Simulation summary

HgSO4 in Pmn21 | DFT-HSE06 | computed band gap E_g 3.19 eV; vs lab value: band gap = 4.13 eV (298 K, UV-Vis-NIR transmittance)
TaNi6Al in P4/mmm | DFT-r2SCAN | computed band gap E_g 0.00 eV
Rb2BeSe2 in Ibam | DFT-HSE06 | computed band gap E_g 3.48 eV
KLiPuCl6 in P-31c | DFT-HSE06 | computed band gap E_g 2.98 eV
Co2ThPaO8 in I-4m2 | r²SCAN+U | computed band gap E_g 0.97 eV
Pd2VSe4 in C2/m | DFT-HSE06 | computed band gap E_g 0.00 eV
Rb2LaSmO4 in P2/m | DFT-HSE06 (remark: 4f levels left out) | computed band gap E_g 4.68 eV
C6H16B10 in P-1 | DFT-HSE06 | computed band gap E_g 5.37 eV
BaCd2Sb2 in P-3m1 | r²SCAN+rVV10 | computed band gap E_g 0.26 eV
Li3CeY2Te6 in C2/m | DFT-HSE06 | computed band gap E_g 1.57 eV
Zr4SnN2S in P-6m2 | DFT-HSE06 | computed band gap E_g 0.00 eV
KCrMo2O8 in P-3m1 | DFT-HSE06 | computed band gap E_g 4.19 eV
Bi2Ge2O7 in C2/m | DFT-HSE06 | computed band gap E_g 3.16 eV
Cu2MnCr3Se8 in R-3m | DFT-HSE06 | computed band gap E_g 0.00 eV
AlPO4 in P6222 | GW (G0W0 from r²SCAN) | computed band gap E_g 9.46 eV; vs lab value: AlPO4 (phase not stated): optical gap = 8.1 eV
NbRh3Al2 in P4/mmm | DFT-r2SCAN | computed band gap E_g 0.00 eV